{"formula": "trigonal Cl₆InSb", "sg": "P312", "xc": "DFT-LDA", "cell volume per atom [Å3/atom]": 26.5}
{"formula": "monoclinic PtS₂Se₂Zr", "sg": "Pm", "xc": "HSE06+D3(BJ)", "cell volume per atom [Å3/atom]": 20.4}
{"formula": "orthorhombic As₃GaIn₄P₂", "sg": "Imm2", "case": "(001)-plane biaxial strain: +1%", "xc": "DFT-LDA", "cell volume per atom [Å3/atom]": 25.6}
{"formula": "trigonal ClSbSe", "sg": "P3m1", "xc": "r2SCAN+D3(BJ)", "cell volume per atom [Å3/atom]": 28.1}
{"formula": "cubic AgLuMg₂", "sg": "F4̄3m", "xc": "HSE06 hybrid DFT", "cell volume per atom [Å3/atom]": 21.8}
{"formula": "MgSiO3 post-perovskite", "sg": "Cmcm", "observed": "MgSiO3 (Pbca): volume = 10.41 Å³/atom (diffraction)", "xc": "MACE-MPA-0 (machine-learned potential)", "cell volume per atom [Å3/atom]": 8.4}
{"formula": "hexagonal Ca₂CuHgP₂", "sg": "P6̄m2", "xc": "r2SCAN+SOC", "cell volume per atom [Å3/atom]": 20.7}
{"formula": "cubic Cl₆Cs₂KMo", "sg": "Fm3̄m", "xc": "r2SCAN meta-GGA", "cell volume per atom [Å3/atom]": 31.8}